First-principles data

- ordered Mg0.25Hg0.25Zn0.5Se [P-4m2, no. 115], (001) biaxial strain, ε = -3%: PBEsol wavenumber of the lowest-lying optical phonon at the Brillouin zone centre (negative if imaginary) 24.70 1/cm
- NbRhSn half-Heusler, under uniaxial strain of +1.5% in the [111] direction: r²SCAN mean atomic volume 19.7 A^3/atom [experiment: unstrained NbRhSn (F-43m): volume = 19.21 Å³/atom (diffraction)]
- Br4Cl2GeRb2 [C2/m, no. 12]: r²SCAN ΔEf -1.45 eV atom⁻¹
- K3SbSe3 [R3m]: r²SCAN reciprocal of the direction-averaged inverse hole effective mass 1.103 m_0
- NaInSe2 [P-3m1]: BEEF-vdW ΔEf -0.80 eV atom⁻¹
- zirconium monoboride [Cmcm, no. 63]: r²SCAN crystallographic density Dx 6.252 g/cm³, mean distance to the closest neighbouring atom 2.220 angstrom, mean Zr–neighbor distance (7 nearest neighbors) 2.594 angstrom [experiment: ZrB (NaCl type, Fm-3m): density = 6.5 g/cm³]
- Hf3Sb2 [R-3m, no. 166]: PBEsol wavenumber of the lowest-lying optical phonon at the Brillouin zone centre (negative if imaginary) 38.63 1/cm
- BaSrAgBi [F-43m], +4.5% biaxial strain in the (111) plane: HSE06 a-axis lattice constant 8.444 angstrom, crystallographic density Dx 5.996 g/cm³, mean distance to the closest neighbouring atom 3.463 angstrom, min. Ag–1NN distance 3.428 angstrom, first-shell Ag bond distance (max.) 3.730 angstrom, strain perpendicular to the (111) plane -2.530 %
- Au3NbTa [Cmcm, no. 63]: PBEsol vL (polycrystal) 4.059 km/s, S-wave velocity of the polycrystalline material 1.898 km/s, elastic Debye temperature θD 247.3 K
- Fe2TaZr [P4/mmm, no. 123]: r²SCAN net spin moment 0.34 μ_B/atom
- ClF [P21/c], at 1.5 GPa: rVV10 theoretical energy gap 1.62 eV
- Cs2F5Ni [P4/mmm, no. 123], under uniaxial strain of -1.2% in the [001] direction: HSE06 a-axis lattice constant 6.476 angstrom, c lattice constant 4.077 angstrom, crystallographic density Dx 4.074 g/cm³, mean distance to the closest neighbouring atom 2.161 angstrom, min. Cs–1NN distance 3.103 angstrom, first-shell Cs bond distance (max.) 3.238 angstrom
- ZrTa2 [Fd-3m]: HSE06 D(E) averaged from about 0.2 eV below to about 0.2 eV above EF 1.908 states/eV per atom
- Mo2P3 [P-6m2, no. 187]: LDA D(E) averaged from about 0.2 eV below to about 0.2 eV above EF 0.233 states/eV per atom
- InNbO4 [F-43m]: optB88-vdW ΔEf -2.19 eV atom⁻¹
- Mg2Cd2SeTe3 [Fmm2]: r²SCAN (remark: without LO-TO splitting) ω_max(Γ) 272 1/cm
- ordered Cs1.5Rb0.5PdTe0.5Se1.5 [P1, no. 1]: r²SCAN mean atomic volume 33.6 A^3/atom
- Sc4Zn3Si [R-3m]: PBEsol ΔEf -0.49 eV atom⁻¹
- AgF6S [Fm-3m, no. 225]: r²SCAN wavenumber of the lowest-lying optical phonon at the Brillouin zone centre (negative if imaginary) 15.51 1/cm
- Si5Sn [I-4m2, no. 119], under uniaxial strain of -1.5% in the [001] direction: TASK theoretical minimum vertical band gap 0.620 eV
- beta-tellurium(VI) oxide, (0001) biaxial strain, ε = -2%: r²SCAN wavenumber of the lowest-lying optical phonon at the Brillouin zone centre (negative if imaginary) 226.8 1/cm, lattice thermal conductivity at 300 K, averaged over x, y and z 66.92 W/m·K, in-plane (⊥ c) lattice thermal conductivity at 300 K 56.19 W/m·K, lattice thermal conductivity κL along c at 300 K 88.39 W/m·K, average lattice thermal conductivity of the isotopically pure crystal at 300 K 69.71 W/m·K
- ordered CsCdBr0.5Cl2.5 [Cm, no. 8]: PET-MAD-S 1.6 (machine-learned potential) shear modulus (VRH average) 10.68 GPa, VRH Young's modulus 28.32 GPa, Poisson's ratio νH in the Hill approximation 0.326, vL (polycrystal) 3.162 km/s, S-wave velocity of the polycrystalline material 1.606 km/s, elastic Debye temperature θD 172.5 K
- monoclinic yttrium(III) oxide [C2/m, no. 12]: r²SCAN+D3(BJ)-ATM (remark: doubtful: it includes the strain energy of another functional's geometry) ΔEf -3.90 eV atom⁻¹ [experiment: Y2O3 (Ia-3): formation enthalpy = -1905.3 kJ/mol (298 K)]
- Pb3ZnSTe3 [R3m], on the lattice of Hg3ZnSTe3: r²SCAN mean distance to the closest neighbouring atom 2.524 angstrom, average nearest-neighbor distance at the 4-coordinate Pb site 2.880 angstrom
- BaCaCuGa [R3m, no. 160]: r²SCAN+rVV10 mean atomic volume 32.0 A^3/atom
- ordered P2Se0.25S0.75 [Cm, no. 8]: r²SCAN+rVV10 ΔEf -0.08 eV atom⁻¹
- Ag3CaMg2 [P4/mmm, no. 123]: PET-OMat-S (machine-learned potential) (remark: without LO-TO splitting) ω_max(Γ) 217 1/cm
- Ga2InNaS4 [I4/m, no. 87]: HSE06 electron effective mass m* 0.52 m_0
- AlAsGa6Sb6 [Imm2, no. 44], under uniaxial strain of +1% in the [100] direction, other dimensions fixed: PBEsol (remark: without LO-TO splitting) ω_max(Γ) 317 1/cm
- AgAl2Pt2Ru [P-4m2, no. 115]: PBEsol bulk elastic modulus 158 GPa
- CsNiO2Rb [Cmcm, no. 63]: HSE06 ΔEf -1.27 eV atom⁻¹
- AlAuZr [F-43m, no. 216], +2% biaxial strain parallel to (001), zero out-of-plane strain: PBEsol theoretical minimum vertical band gap 0.389 eV